Calculated properties

At the r2SCAN+SOC level, a Ca₂PtAu(110) slab (P4/mmm, #123) (9.9 Å film) shows an E_surf of 0.77 J m⁻².
According to optB88-vdW, Y₄IrSi₇ (Cmcm, #63) (far pair) (remark: doubtful) has a D(E) averaged from about 0.4 eV below to about 0.4 eV above E_F of 0.352 states/eV per atom.
At the HSE level, Y₂CrMnO₆ (P2₁/c, #14) (remark: not the ground state) shows a shortest interatomic distance of 1.892 angstrom.
According to GGA-PBEsol, the Sb_Se defect (site 1 of 2) in BeCdSe₂ (Pna2₁, #33) (1 in 16) has a net μ_spin per cell of 1 Bohr magnetons and a maximum local spin moment of 0.182 Bohr magnetons.
At the vdW-DF2 level, the Se_P defect (next to 4 Al) in InGaAl₂P₄ (P222₁, #17) (1 in 16) (remark: doubtful: it includes the strain energy of another functional's geometry) shows a substitution energy E_sub of 1.05 eV.
According to PET-OMAD-S (machine-learned potential), MgYPdAu (F4̄3m, #216) has a B_0 of 92 GPa.
At the r2SCAN-L level, MgZrPd₂ (P4/mmm, #123) shows a D(E) averaged from about 0.4 eV below to about 0.4 eV above E_F of 0.751 states/eV per atom.
At the HSE12s+SOC level, a (010) film of TiMo3 (about 9 Å thick ({110} on the underlying cubic axes)) shows a work function Φ of 4.60 eV.
According to r2SCAN+D3(BJ), SbTeCl (P3m1, #156) has an atomic volume of 31.2 Å^3/atom.
According to GGA-PBEsol, the (010) surface of Ba2SiO2S2 (P21/m) (6.1 Å film) has an E_vac − E_CBM of 1.86 eV.
According to MACE-MPA-0 (machine-learned potential), MnFePtNi₃ (P4mm, #99) has an elastic constant C44 of 111.2 GPa, a Poisson's ratio (Hill) of 0.308, a speed of sound (longitudinal, polycrystalline) of 5.026 km/s, a v_t (polycrystal) of 2.645 km/s and a θ_D from elastic constants of 380.0 K.
According to HSE, CsBr₃ (R3̄m, #166) has a heat of formation of -1.07 eV/atom. Measurements on CsBr3 (Pnma) find a formation enthalpy of -432.6 kJ/mol (298.15 K, National Bureau of Standards evaluation of measurements).
According to HSE06+D3(BJ), the V_Se (q = 0) defect (site 2 of 3) in Sb₆SSe₃Te₅ (P1, #1) (30-atom cell, from the pure elements) (remark: doubtful: it includes the strain energy of another functional's geometry) has a formation enthalpy of 1.61 eV.
According to GGA-PBEsol, Ta11NbSe48I4 (P2) has a B_0 of 23 GPa.
According to DFT-LDA, a KCNSe(010) slab (P2₁/c, #14) (7.5 Å film) has a theoretical lowest direct band-gap energy E_dir of 3.554 eV.
According to r²SCAN, a Cr₂Mn(0001) slab (P3̄m1, #164) (12.2 Å film) (remark: doubtful) has a theoretical VBM–CBM gap of 0.00 eV.
At the evGW@r2SCAN level, the Te_Cd (q = 0) defect (site 4 of 4) in Cd₄Zn₄S₇Te (Pm, #6) (32-atom cell) shows a theoretical width of the largest electronic gap close to E_F of 1.863 eV and a theoretical gap between the highest occupied and lowest unoccupied levels of 1.863 eV.
At the HSE level, a Pb₆S₅Te(100) slab (C2/m, #12) (10.4 Å film) shows a mean nearest-neighbor separation of 2.788 angstrom, a geometric slab thickness excluding atomic radii of 9.720 angstrom and a shortest interatomic distance of 2.593 angstrom.
According to HSE, the (111) surface of TiRh3 (Pm-3m) (8.8 Å film) has a work function Φ of 4.61 eV.
According to HSE, FeCo4Al3 (P4/mmm) (remark: doubtful: it includes the strain energy of another functional's geometry) has a heat of formation of -0.47 eV/atom.
At the TASK level, Cu substituting for Al in NiAs-type AlAs (P63/mmc) (16.7% Cu) shows a D(E) averaged from about 0.4 eV below to about 0.4 eV above E_F of 0.304 states/eV per atom.
According to r²SCAN, Mn₃CoIr₂Si₆ (C2/m, #12) has an atomic volume of 11.4 Å^3/atom.
At the r2SCAN+rVV10 level, Mo₂WPt₆Ni₃ (Cmmm, #65) shows a heat of formation of -0.21 eV/atom.
At the HSE level, the In_Ge defect in LaIr₂SnGe (P4/nmm, #129) (1 in 8) shows a substitution energy E_sub of 0.98 eV.
According to r2SCAN+D3(BJ), the Liᵢ (q = 0) defect in RbNaIrF₆ (P312, #149) (27-atom cell, from the pure elements) has a formation enthalpy of -3.52 eV.
According to rev-vdW-DF2, the V_Pd (q = 0) defect (site 2 of 5) in WPd₁₂In₃ (P4/mmm, #123) (32-atom cell, from the pure elements) (remark: doubtful: it includes the strain energy of another functional's geometry) has a formation enthalpy of 1.33 eV.
According to HSE, the Ir_Nb (q = 0) defect (site 1 of 2) in Nb₂Mo₄IrAl (Pm, #6) (32-atom cell, from the pure elements) (remark: doubtful: it includes the strain energy of another functional's geometry) has a formation enthalpy of -0.23 eV.
At the HSE level, Ag6Cu (R-3) (remark: doubtful: it includes the strain energy of another functional's geometry) shows a heat of formation of 0.04 eV/atom.
According to HSE, the C_O defect in BaLaO (P4/nmm, #129) (1 in 8) has a D(E) averaged from about 0.4 eV below to about 0.4 eV above E_F of 0.787 states/eV per atom.
According to HSE, the (001) surface of TiTaB3 (Cmcm) (6.1 Å film) has a work function Φ of 4.27 eV.
According to PBEsol+U, an AmI₂(001) slab (P2₁/c, #14) (11.4 Å film) has a maximum local spin moment of 6.700 Bohr magnetons.
According to PET-MAD-S 1.6 (machine-learned potential), an ordered ScSe₀.₈S₀.₂(100) slab (I4/m, #87) (8.5 Å film) has an E_surf of 0.75 J m⁻².